[PBEsol] C1 Co1 Zr1 (space group P-62m) (remark: without LO-TO splitting): highest phonon wavenumber at q = 0 (without LO–TO splitting) = 500 cm^-1
[GAM] Hg2 Te7 Zn5 (space group R3m): calculated widest gap in the density of states around E_F = 0.413 eV, calculated HOMO-LUMO energy gap ΔE_HL = 0.413 eV
[optB88-vdW] BaAl2Ge2 (space group I4/mmm), Si substituting for Ge, 1 in 10 (remark: doubtful: it includes the strain energy of another functional's geometry): substitution energy E_sub = 0.30 eV
[SG4] Au3 Cu1 La2 (space group Pmm2), Ni replacing Au (next to 3 Au), 1 out of 12: density of electronic states g(E) within roughly 0.4 eV on either side of the Fermi level = 0.695 states/eV per atom
[PBEsol] Cu2 La1 Ni1 (space group R3m): density of electronic states g(E) within roughly 0.2 eV on either side of the Fermi level = 0.543 states/eV per atom, mean carrier speed at the Fermi energy = 3.601 10⁵ m/s, G_VRH = 31.18 GPa, E_Hill = 83.98 GPa, elastic constant C11 = 160.9 GPa, elastic constant C12 = 73.23 GPa
[PET-OMat-S (machine-learned potential)] As1 Na1 Rb2 (space group P6₃/mmc), Sn replacing As, 1 out of 8: substitution energy E_sub = 1.27 eV
[r2SCAN+rVV10] V4CrMn (space group P4/mmm), neutral V vacancy (next to 1 Cr, 4 Mn and 9 V), 24-atom cell: density of electronic states g(E) within roughly 0.4 eV on either side of the Fermi level = 1.040 states/eV per atom
[PET-OMat-S (machine-learned potential)] Ti4Co3Pd (space group R-3m), neutral Pd vacancy, 32-atom cell, from the pure elements: E_form = 1.02 eV
[TASK] tetragonal BaWO₄, Lu replacing Ba, 1 out of 4: largest atomic spin magnetic moment = 0.529 μ_B
[HSE12s] (10-10) Co3 Ge1 Y2 surface (space group P6₃/mmc), 4.5 Å slab: density of electronic states g(E) within roughly 0.2 eV on either side of the Fermi level = 0.472 states/eV per atom, largest atomic spin magnetic moment = 2.156 μ_B
[optB88-vdW] ilmenite NiTiO₃ (remark: not the ground state): largest atomic spin magnetic moment = 1.510 μ_B [expt.: ordered moment 2.3 μB (for Ni, neutron diffraction)]
[PET-OMat-S (machine-learned potential)] Sc2Pt5Ge (space group Pbam), Hf substituting for Sc, 1 in 8: substitution energy E_sub = 0.49 eV
[PBEsol] (10-11) Ag5 Cu4 surface (space group P-3m1), 9.5 Å slab: E_vac − E_F = 4.41 eV
[MACE-MPA-0 (machine-learned potential)] (1 1 0) C3 O2 Zr6 surface (space group C2/m), 9.4 Å slab: specific surface energy = 2.11 J/m^2
[rev-vdW-DF2] 1T-PtSe₂ (space group P-3m1): volume = 20.6 Å^3/atom [expt.: volume 20.18 Å³/atom (diffraction)]
[MACE-MPA-0 (machine-learned potential)] Sn5 Te6 (space group C2/m), I replacing Te (site 1 of 2), 1 out of 18: substitution energy E_sub = -0.67 eV